Simulation summary

We ran WC on trigonal B3GaN4 (P3m1) and found that its calculated minimum direct band gap is 3.147 eV.
When monoclinic MgBaH2O2At2 (Cm) is calculated with DSH, the calculated minimum direct band gap is 4.577 eV.
When Al5P2As3 (R3m) is calculated with DFT-HSE06, the calculated minimum direct band gap is 3.035 eV.
We ran B3PW91 on tetragonal ordered Mg0.2Hg0.8S0.2Te0.8 (I-4m2) (under biaxial strain of +1.5% in the (001) plane) and found that its calculated minimum direct band gap is 0.589 eV.
When tetragonal Sc2CuAgSe4 (I-42m) is calculated with DFT-HSE06, the calculated minimum direct band gap is 2.354 eV.
We ran MS2 on cubic IrHfLiSi (F-43m) and found that its calculated minimum direct band gap is 2.371 eV.
We ran r²SCANh on monoclinic Ga2Fr2P2O (C2/m) (fixed Fr2Ga2As2O cell) and found that its calculated minimum direct band gap is 1.708 eV.
We ran DFT-r2SCAN on monoclinic Pb3SeTe2 (C2/c) and found that its calculated minimum direct band gap is 0.910 eV.
When trigonal GeSi2 (P-3m1) (under 0.5 GPa) is calculated with DFT-HSE06, the calculated minimum direct band gap is 1.959 eV.
We ran DFT-PBEsol on monoclinic ordered Ga0.5Al0.5N (Cm) (uniaxial strain ∥ [100]: +1.5%) and found that its calculated minimum direct band gap is 2.808 eV.
When monoclinic ordered In0.5Al0.5BN2 (Pm) (fixed GaAlB2N4 cell) is calculated with evGW@r²SCAN, the calculated minimum direct band gap is 4.541 eV.
When rhombohedral Zn7Se5Te2 (R3m) is calculated with DFT-HSE06, the calculated minimum direct band gap is 1.512 eV.
We ran DFT-HSE06 on cubic ordered Rb0.5K0.5Br (Fm-3m) and found that its calculated minimum direct band gap is 5.333 eV.
When rhombohedral YInTe2 (R3m) (fixed InBiTe2 cell) is calculated with DFT-HSE06, the calculated minimum direct band gap is 1.774 eV.
When monoclinic ordered MgSiP1.5As0.5 (C2) is calculated with DFT-HSE06, the calculated minimum direct band gap is 1.952 eV and the directionally averaged hole effective mass (harmonic mean) is 0.333 mₑ.
When trigonal GaAl2Sc3N6 (P3m1) is calculated with OFR2, the calculated minimum direct band gap is 2.794 eV.
We ran DFT-HSE06 on tetragonal Sn2PtFeNb2 (I-42d) (under biaxial strain of +1.5% in the (100) plane) and found that its calculated minimum direct band gap is 1.283 eV, its strain energy is 7.942 meV per atom and its average in-plane stress (σxx + σyy)/2 (tensile > 0) is 4.490 GPa.
We ran DFT-HSE06 on rhombohedral SnCdPb2Se4 (R3m) (uniaxial strain ∥ [0001]: -1.6%) and found that its calculated minimum direct band gap is 0.611 eV, its strain energy is 1.142 meV per atom and its uniaxial tensile stress (negative in compression) is -0.822 GPa.
We ran r²SCANh on Na2In2S3Se (C2) (on the lattice of Ag2In2S3Se) and found that its calculated minimum direct band gap is 3.226 eV. Experimentally, unstrained NaInS1.5Se0.5 (alloy, R-3m) has a band gap of 2.89 eV (optical reflectance).
When LiScBr4 (P2/m) is calculated with HSE06+D3, the calculated minimum direct band gap is 3.741 eV.
We ran DFT-HSE06 on rhombohedral AlZnAsS (R3m) (under biaxial strain of +2% in the (10-10) plane) and found that its calculated minimum direct band gap is 1.999 eV.
We ran MVS on trigonal Ag2RbFrTe2 (P-3m1) (fixed FrKAg2Te2 cell) and found that its calculated minimum direct band gap is 1.710 eV.
When trigonal HgLaTlBr6 (P312) (under 1 GPa) is calculated with DFT-HSE06, the calculated minimum direct band gap is 2.913 eV.
We ran DFT-PBEsol on zinc blende beryllium selenide (+1% biaxial (001) strain at constant perpendicular cell length) and found that its calculated minimum direct band gap is 4.085 eV. Experimentally, unstrained BeSe (zincblende, F-43m) has a smallest direct gap of 5.5 eV (direct gap at zone centre).